{"compound": "ZrTaNb2N4", "space_group": "R-3m", "method": "PET-OMat-S (machine-learned potential)", "average volume per atom [Å³/atom]": 11.3}
{"compound": "LaBiSc2O6", "space_group": "P-3m1", "method": "GGA-PBEsol", "calculated density [g/cc]": 6.053, "mean nearest-neighbor separation [Å]": 2.122, "unit cell dimension a [Å]": 3.678, "cell length c [Å]": 12.50, "average Bi-site bond length (6 nearest neighbors) [Å]": 2.391}
{"compound": "1T-SnSe2", "space_group": "P-3m1", "system": "biaxially strained by +2% in the (0001) plane", "method": "PET-OMat-S+D3(BJ) (machine-learned potential)", "lowest optical phonon frequency at Γ (imaginary shown as negative) [1/cm]": 130.3}
{"compound": "Zn2Ge2AsP3", "space_group": "C2", "system": "at a pressure of 3 GPa", "method": "HSE06@PBE", "theoretical minimum direct band gap [eV]": 1.907}
{"compound": "CrVS4", "space_group": "P2/m", "system": "biaxially strained by -4.5% in the (001) plane", "method": "PBE+D3(BJ)", "magnetic moment [μ_B/atom]": 0.00}
{"compound": "CaAu2Si2", "space_group": "I4/mmm", "method": "PET-OMAD-S (machine-learned potential)", "heat of formation [eV/atom]": -0.54}
{"compound": "PdSi2", "space_group": "I4/mcm", "method": "SevenNet-0 (machine-learned potential)", "remark": "without LO-TO splitting", "highest phonon wavenumber at q = 0 (without LO–TO splitting) [1/cm]": 404}
{"compound": "Li5VP2O9", "space_group": "I4/mcm", "method": "GGA-PBE", "unit cell dimension a [Å]": 9.300, "cell length c [Å]": 7.883, "calculated density [g/cc]": 2.840, "mean nearest-neighbor separation [Å]": 1.719, "minimum first-shell distance around P [Å]": 1.546, "d_max from P to its first coordination shell [Å]": 1.567}
{"compound": "GeOSe", "space_group": "P213", "method": "GGA-PBEsol", "remark": "doubtful", "D(E) averaged from about 0.4 eV below to about 0.4 eV above E_F [states/eV per atom]": 0.107}
{"compound": "cubic GaN", "expt.": "GaN (P63mc): volume = 11.52 Å³/atom (diffraction)", "method": "r²SCAN", "average volume per atom [Å³/atom]": 11.4}
{"compound": "Si8C7Ge", "space_group": "P3m1", "method": "GGA-PBE", "D(E) averaged from about 0.4 eV below to about 0.4 eV above E_F [states/eV per atom]": 0.108}
{"compound": "Ge3Si3N8", "space_group": "R3", "system": "biaxially strained by -3% in the (0001) plane", "method": "GGA-PBE", "electron effective mass m* [m₀]": 0.38}